trigonal As$_{2}$Se$_{3}$ [P$\bar{3}$m1] (+1.6% biaxial strain in the (0001) plane) was studied in optB86b-vdW (remark: without LO-TO splitting), where its highest zone-center phonon equals 240 cm⁻¹.
Within r2SCAN, tetragonal AlGaCu$_{2}$Se$_{4}$ [I$\bar{4}$] (+5.4% shear strain between [110] and [001]) (remark: without LO-TO splitting) is found to have a highest zone-center phonon of 356 cm⁻¹.
cubic In$_{6}$Zr [Fm$\bar{3}$m] was studied in PBEsol (remark: without LO-TO splitting), where its highest zone-center phonon equals 179 cm⁻¹.
Within PBEsol, monoclinic KO$_{2}$F$_{2}$ [C2/m] (remark: without LO-TO splitting) is found to have a highest zone-center phonon of 1613 cm⁻¹.
Within r2SCAN, scheelite-type VScO$_{4}$ (+1.5% biaxial strain in the (001) plane, other dimensions held) (remark: without LO-TO splitting) is found to have a highest zone-center phonon of 818 cm⁻¹. When unstrained VScO4 (I41/a) is measured, the highest zone-centre phonon is 826.1 cm⁻¹ (powder, Raman).
Within PBEsol, rocksalt BaTe [Fm$\bar{3}$m] (at 1 GPa) (remark: without LO-TO splitting) is found to have a highest zone-center phonon of 102 cm⁻¹.
Within HISS, tetragonal Zr$_{2}$Si [I4/mcm] (on the lattice of Zr2Ge) (remark: without LO-TO splitting) is found to have a highest zone-center phonon of 336 cm⁻¹.
Within HSE06, tetragonal ScLaAs [P4/nmm] (remark: without LO-TO splitting) is found to have a highest zone-center phonon of 265 cm⁻¹.
Within HSE06, rhombohedral Mo$_{2}$Ta$_{3}$ [R$\bar{3}$m] (remark: without LO-TO splitting) is found to have a highest zone-center phonon of 248 cm⁻¹.
Within rVV10, monoclinic ZrHf$_{2}$SSe$_{5}$ [Cm] (+2% biaxial strain in the (001) plane, other dimensions held) (remark: without LO-TO splitting) is found to have a highest zone-center phonon of 267 cm⁻¹.
Within r2SCAN, tetragonal Rb$_{2}$AsF$_{5}$ [I4mm] (on the lattice of Cs2AsF5) (remark: without LO-TO splitting) is found to have a highest zone-center phonon of 603 cm⁻¹.
rhombohedral ordered Ba$_{0.25}$Ca$_{0.75}$Pb$_{2}$ [R32] was studied in LDA (remark: without LO-TO splitting), where its highest zone-center phonon equals 159 cm⁻¹.
triclinic Ga$_{3}$AlCaO$_{7}$ [P1] was studied in PBEsol (remark: without LO-TO splitting), where its highest zone-center phonon equals 853 cm⁻¹.
tetragonal Ni$_{5}$PTe$_{2}$ [I4/mmm] was studied in r2SCAN+rVV10 (remark: without LO-TO splitting), where its highest zone-center phonon equals 322 cm⁻¹.
Within PBEsol, wakefieldite (VYO$_{4}$) (remark: without LO-TO splitting) is found to have a highest zone-center phonon of 899 cm⁻¹. In experiments on it, the highest zone-centre phonon is 891.1 cm⁻¹ (Raman).
Within PBEsol, tetragonal In$_{4}$PBi$_{2}$Sb [P$\bar{4}$m2] (remark: without LO-TO splitting) is found to have a highest zone-center phonon of 256 cm⁻¹.
cubic OsSrK$_{2}$O$_{6}$ [Fm$\bar{3}$m] was studied in PBEsol (remark: without LO-TO splitting), where its highest zone-center phonon equals 846 cm⁻¹.
Sr2Ir2AlSi [P4mm] (-4.5% biaxial strain in the (001) plane) was studied in HSE12 (remark: without LO-TO splitting), where its highest zone-center phonon equals 411 cm⁻¹.
rhombohedral Al$_{3}$YO$_{6}$ [R3] was studied in r2SCAN (remark: without LO-TO splitting), where its highest zone-center phonon equals 765 cm⁻¹.
Within HISS, cubic Mo$_{4}$HfSc [F$\bar{4}$3m] (at 10 GPa) (remark: without LO-TO splitting) is found to have a highest zone-center phonon of 349 cm⁻¹.
Ga6P2AsSb3 [P3m1] (+2.4% uniaxial strain along [0001]) was studied in PBEsol (remark: without LO-TO splitting), where its highest zone-center phonon equals 337 cm⁻¹.
rhombohedral GaTa$_{2}$Si [R3m] was studied in PBEsol (remark: without LO-TO splitting), where its highest zone-center phonon equals 441 cm⁻¹.
Within r2SCAN+D3(BJ), orthorhombic GaInTe$_{3}$ [Cmc2$_{1}$] (remark: without LO-TO splitting) is found to have a highest zone-center phonon of 231 cm⁻¹.
tetragonal SnPb$_{3}$S$_{4}$ [P4/mmm] was studied in PBEsol (remark: without LO-TO splitting), where its highest zone-center phonon equals 223 cm⁻¹.
Within LDA, rhombohedral Zn$_{2}$HgS$_{3}$ [R3m] (remark: without LO-TO splitting) is found to have a highest zone-center phonon of 349 cm⁻¹.
tetragonal Al$_{4}$Ir$_{2}$MoNb [P$\bar{4}$m2] was studied in PET-OMat-S (machine-learned potential) (remark: without LO-TO splitting), where its highest zone-center phonon equals 380 cm⁻¹.
orthorhombic RuTi$_{3}$ [Immm] was studied in r2SCAN (remark: without LO-TO splitting), where its highest zone-center phonon equals 282 cm⁻¹.
hexagonal NiRh$_{2}$Mo$_{3}$ [P$\bar{6}$m2] was studied in MACE-MPA-0 (machine-learned potential) (remark: without LO-TO splitting), where its highest zone-center phonon equals 193 cm⁻¹.
monoclinic Ge$_{7}$C [Pm] was studied in r2SCAN (remark: without LO-TO splitting), where its highest zone-center phonon equals 604 cm⁻¹.
Within LDA, hexagonal NaBC [P6$_{3}$/mmc] (+1.5% biaxial strain in the (0001) plane) (remark: without LO-TO splitting) is found to have a highest zone-center phonon of 1025 cm⁻¹.
Cs2YbCl4 [I4/mmm] (+1.5% biaxial strain in the (001) plane, other dimensions held) was studied in PBEsol (remark: without LO-TO splitting), where its highest zone-center phonon equals 227 cm⁻¹.
monoclinic SnAg$_{2}$BaS$_{2}$Te$_{2}$ [C2] was studied in PBEsol (remark: without LO-TO splitting), where its highest zone-center phonon equals 329 cm⁻¹.